C18H12O14Y2 (P-1): theory against experiment

Volume. Calculations give 10.65 Å³/atom with r²SCAN+rVV10. In the lab it is 10.93 Å³/atom (293 K, diffraction).